EuPdTe in #194 by DFT (PBE) -> density 8.33 g/cm³, energy above competing phases 2 meV/atom, cohesive energy 3.83 eV/atom, states at Fermi level 0.16 per eV per atom
Y$_{5}$Al$_{3}$ in #193 by DFT (PBE) -> theoretical band gap 0.00 eV
ZrPO$_{4}$ in #141 by r2SCAN meta-GGA -> net moment 0.00 μB/atom
CsRbCaSi$_{4}$ in #11 by r2SCAN meta-GGA -> energy of formation -0.24 eV/atom
rhombohedral NbCaN2 in R-3m, rhombohedral by r2SCAN+rVV10 -> energy of formation -1.45 eV/atom
Th(SeO$_{3}$)$_{2}$ in #15 by r2SCAN meta-GGA -> electronic permittivity by r2SCAN 3.62
FrBa$_{2}$NpO$_{6}$ in #2, no spin by r2SCAN meta-GGA -> volume 19.1 Å³/atom
GdTcO$_{4}$I$_{2}$ in #119 by r2SCAN+rVV10 -> energy of formation -1.82 eV/atom
Bi2As2TeS5 in P-1 by r2SCAN+D4 -> net moment 0.00 μB/atom
LuBS$_{3}$ in #33 by DFT (PBE) -> theoretical least direct gap 2.30 eV
LiCuO$_{2}$ in #156 by r2SCAN meta-GGA -> energy of formation -1.25 eV/atom
K$_{2}$MnF$_{6}$ in #225 by DFT (PBE) -> largest atomic moment 2.38 μB, magnetisation 0.00 T, lead of parallel spins over the best other order -1 meV per magnetic atom
ZrSe2S in Pnma by r2SCAN meta-GGA -> electronic permittivity by r2SCAN 8.30
ZnMnFeF$_{6}$ in #12 by DFT (PBE) -> density 4.20 g/cm³, energy above competing phases 22 meV/atom, cohesive energy 4.05 eV/atom
Y$_{2}$CuO$_{4}$ in #139 by r2SCAN meta-GGA -> net moment 0.00 μB/atom
GdBO$_{3}$ in #62 by r2SCAN+rVV10 -> volume 10.9 Å³/atom; vs experiment: GdBO3 (P63/mmc): volume = 12.60 Å³/atom (diffraction)